Simulation summary

Crystal, Space group, Method, Result, observed
tellurium dioxide, No. 152, HSE06, calculated least direct gap 3.82 eV; calculated band gap with spin-orbit coupling 3.64 eV; density 5.47 g/cm³; energy above competing phases 19 meV/atom, "TeO2 (P41212): optical gap = 3.5 eV; TeO2 (alpha-TeO2 (paratellurite), P41212): smallest direct gap = 3.79 eV (powder, diffuse reflectance spectroscopy); TeO2 (paratellurite, P41212): density = 6 g/cm³ (293 K)"
Al2FeO12P3, No. 161, r2SCAN+U, calculated least direct gap 3.24 eV, -
SiF2, Cmcm, HSE06, calculated least direct gap 3.06 eV; density 1.88 g/cm³; energy above competing phases 201 meV/atom, -
F12S2Si, No. 166, HSE06+D3, calculated least direct gap 7.17 eV; density 2.26 g/cm³; energy above competing phases 55 meV/atom, -